Simulation summary

Calculations on pyrite-type manganese ditelluride with DFT (LDA) yield a cell volume per atom of 20.6 Å3/atom. Experimentally, MnTe2 (Pa-3) has a volume of 27.89 Å³/atom (diffraction).

With MS2, we obtain for L12 Pt3Fe a lattice parameter along the a axis of 3.853 Å. As measured, Pt3Fe (Pm-3m) has a = 3.87 Å.

Calculations on cesium bismuth selenide (CsBi3Se5) [Pnma, no. 62] with RPBE yield an E_f of -0.55 eV/atom.

Calculations on cubic Sc2O3 [Ia-3] with SCAN yield a calculated smallest direct band-gap energy E_g,dir of 4.44 eV. In experiments on it, the band gap is 6.0 eV (approximate).

With hybrid DFT (HSE06), we obtain for Ba4Ge3S9Cl2 [P63, no. 173] a lattice parameter along the a axis of 9.901 Å and a c of 12.196 Å. In experiments on Ba4Ge3S9Cl2 (P63), a = 9.82, c = 12.054 Å (hexagonal).

Calculations on wakefieldite (yttrium orthovanadate) with BLYP yield a cell volume per atom of 14.0 Å3/atom. Experimentally, it has a volume of 13.28 Å³/atom (diffraction).

Calculations on D019 Mn3Ge with DFT (LDA) yield a cell volume per atom of 11.1 Å3/atom.

Calculations on infinite-layer NiLaO2 with DFT (PBE) yield a lattice parameter along the a axis of 3.963 Å and a c of 3.385 Å. In the lab, NiLaO2 (P4/mmm) shows a = 3.958, c = 3.363 Å (infinite-layer tetragonal, 300 K, powder XRD).